Simulation summary

* KIO3 (space group R3c, rhombohedral): r²SCAN+D3(BJ) calculated electronic band gap 3.2 eV [measured: KIO3 (P1): optical gap 4.02 eV (single crystal, 298 K, optical absorption edge)]
* Na2BaSnCl6 (space group R3, rhombohedral), fixed Na2SrSnCl6 cell: B3LYP+SOC calculated electronic band gap 5.1 eV
* Fe4Pd5 (space group I4/mmm, tetragonal): HSE06 hybrid DFT (remark: doubtful: it relaxed to a cell whose proportions differ from the given one's by over 8%) calculated electronic band gap 0.0 eV
* ZnHg3Te4 (space group Amm2, orthorhombic): HSE12s calculated electronic band gap 0.5 eV
* HfRhPtIn (space group I-4m2, tetragonal): DFT (PBEsol) calculated electronic band gap 0.0 eV
* In3GaP2Sb2 (space group C2), +2% biaxial strain in the (100) plane: MN15 calculated electronic band gap 1.5 eV
* CsRbSrCaAs2 (space group Pmm2): DFT (PBEsol) calculated electronic band gap 1.0 eV
* CaAuAg (space group Imma, orthorhombic), fixed CaRhAg cell: HSE06 hybrid DFT calculated electronic band gap 0.0 eV
* Ga2Al2BN5 (space group R3m, rhombohedral): HSE06 hybrid DFT calculated electronic band gap 3.8 eV
* Ti2In2N (space group R-3m, rhombohedral): AM05 calculated electronic band gap 0.0 eV
* HfAuGa (space group F-43m): HSE06 hybrid DFT calculated electronic band gap 0.9 eV
* Zn3PI3 (space group Pm, monoclinic): HSE06 hybrid DFT calculated electronic band gap 3.0 eV
* Hf3ZrSn2C2 (space group P3m1, trigonal): SCAN calculated electronic band gap 0.0 eV
* 4H-SiC: QSGW calculated electronic band gap 3.5 eV [measured: band gap 3.26 eV (4H polytype)]
* Mg3CdO4 (space group Pmmm, orthorhombic): HSE06 hybrid DFT calculated electronic band gap 3.5 eV
* BaCd2Pb3S6 (space group C2/m, monoclinic): RS-DDH calculated electronic band gap 1.7 eV